First-principles data

When tetragonal Hg1 Li1 Se2 Tl1 (P4<sub>2</sub>/mmc) is calculated with r2SCAN+rVV10, the ΔE<sub>f</sub> is -0.64 eV atom⁻¹.

When YNi4Si2 (I4/mcm) is calculated with r2SCAN, the G is 45.6 GPa and the elastic modulus is 126 GPa.

When monoclinic F1 O2 Pa1 (P2<sub>1</sub>/c) is calculated with r2SCAN+rVV10, the volume per atom is 13.4 Å3/atom.

When orthorhombic Al1 Cl3 I1 K1 (P2<sub>1</sub>2<sub>1</sub>2<sub>1</sub>) is calculated with r2SCAN, the ΔE<sub>f</sub> is -1.80 eV atom⁻¹.

When rhombohedral Au5 Sn1 (R32) is calculated with r2SCAN, the net spin moment is 0.00 μB per atom.

We ran r2SCAN on triclinic Li8 O10 Sb2 (P-1) and found that its energy relative to the most stable decomposition products is 43 meV per atom.

When cubic B1 Ru2 Ta1 (Fm-3m) is calculated with r2SCAN, the ρ is 12.59 g cm⁻³, the cohesive energy (E<sub>coh</sub>) is 6.77 eV atom⁻¹ and the D(E<sub>F</sub>) is 0.03 per eV per atom.

When trigonal Al3 Lu1 Se6 (P-31m) is calculated with r2SCAN+rVV10, the ΔE<sub>f</sub> is -1.23 eV atom⁻¹.

We ran r2SCAN, on the structure from r2SCAN+D4, of the electrons alone on Si2IBr4 (P-1) and found that its r2SCAN refractive index is 1.858 and its r2SCAN birefringence is 0.206.

We ran HSE06 on triclinic calcium tantalum oxynitride (CaTaO<sub>2</sub>N) (P-1) and found that its volume per atom is 13.2 Å3/atom.

When triclinic Ge1 S3 Tl2 (P-1) is calculated with r2SCAN, on the structure from HSEsol, of the electrons alone, at long wavelengths, the r2SCAN refractive index is 2.588 and the r2SCAN birefringence is 0.243.

We ran r2SCAN+U on monoclinic Co3 Cu1 Ni1 O8 (Cm) and found that its volume per atom is 9.8 Å3/atom.

When L21 Co<sub>2</sub>FeSi is calculated with PBE, the ρ is 7.53 g cm⁻³, the energy relative to the most stable decomposition products is 7 meV per atom, the cohesive energy (E<sub>coh</sub>) is 5.23 eV atom⁻¹ and the D(E<sub>F</sub>) is 0.74 per eV per atom.

We ran r2SCAN+rVV10 on cubic cadmium selenide (CdSe) (Pm-3m) and found that its net spin moment is 0.00 μB per atom.

We ran r2SCAN on LiNiSn (P63/mmc) and found that its ΔE<sub>f</sub> is -0.29 eV atom⁻¹.

We ran r2SCAN+U+rVV10 on trigonal Br6 K1 V1 W1 (P3) and found that its net spin moment is 0.00 μB per atom.

As measured, CdIn2Te4 (I-4) has a volume of 34.10 Å³/atom (diffraction). We ran r2SCAN on defect chalcopyrite cadmium indium telluride and found that its volume per atom is 36.4 Å3/atom.

We ran PBE on CrP2O6 (I4122) and found that its maximum atomic magnetic moment μ<sub>max</sub> is 2.98 μB, its magnetization is 0.18 T and its magnetic energy difference ΔE = E<sub>other</sub> − E<sub>FM</sub> (lowest-energy other order) is 1 meV per magnetic atom.

When orthorhombic diuranium pentoxide (U<sub>2</sub>O<sub>5</sub>) (Cmcm) is calculated with r2SCAN+U, the maximum atomic magnetic moment μ<sub>max</sub> is 0.87 μB, the magnetization is 0.00 T and the magnetic energy difference ΔE = E<sub>other</sub> − E<sub>FM</sub> (lowest-energy other order) is -5 meV per magnetic atom.

When hexagonal Be1 Ge1 Pa1 (P6<sub>3</sub>/mmc) is calculated with PBEsol, the ρ is 10.00 g cm⁻³ and the D(E<sub>F</sub>) is 1.32 per eV per atom.

We ran r2SCAN on NaBeSiF7 (R3) and found that its net spin moment is 0.00 μB per atom.

When cubic Ni1 Ti1 V1 Zn1 (F-43m) is calculated with r2SCAN, the volume per atom is 13.5 Å3/atom.

When trigonal potassium magnesium carbonate (K<sub>2</sub>Mg(CO<sub>3</sub>)<sub>2</sub>) (P-3m1) is calculated with r2SCAN+rVV10, the ΔE<sub>f</sub> is -2.06 eV atom⁻¹.

We ran r2SCAN on monoclinic Ba2 La1 O6 Pu1 (P2<sub>1</sub>/c) and found that its ΔE<sub>f</sub> is -3.30 eV atom⁻¹.

We ran isotropic Eliashberg theory in PBEsol on hexagonal cobalt(II) telluride (CoTe) (P6<sub>3</sub>/mmc) and found that its superconducting transition temperature from isotropic Eliashberg theory is 0.1 K.

We ran r2SCAN on orthorhombic B1 Rh4 Ru2 Ti2 (Imm2) and found that its volume per atom is 13.3 Å3/atom.

We ran r2SCAN on tetragonal F3 Sr1 Tl1 (P4/nmm) and found that its net spin moment is 0.00 μB per atom.

We ran r2SCANh on orthorhombic Ac2 N3 O4 Y1 (Cmmm) and found that its calculated band gap is 3.75 eV.

When trigonal Cl6 Os1 Tc1 (P-31m) is calculated with r2SCAN+rVV10, the ρ is 4.48 g cm⁻³, the energy relative to the most stable decomposition products is 94 meV per atom and the cohesive energy (E<sub>coh</sub>) is 3.66 eV atom⁻¹.

We ran r2SCAN on trigonal Al6 Au3 Fe1 (P3m1) and found that its net spin moment is 0.00 μB per atom.

When cubic Cl6 K2 Ni1 Pd1 (Fm-3m) is calculated with r2SCAN+U+rVV10, the ρ is 3.30 g cm⁻³ and the energy relative to the most stable decomposition products is 57 meV per atom.

When orthorhombic lanthanum chromium triantimonide (LaCrSb<sub>3</sub>) (Pbcm) is calculated with PBE, the ΔE<sub>f</sub> is -0.50 eV atom⁻¹.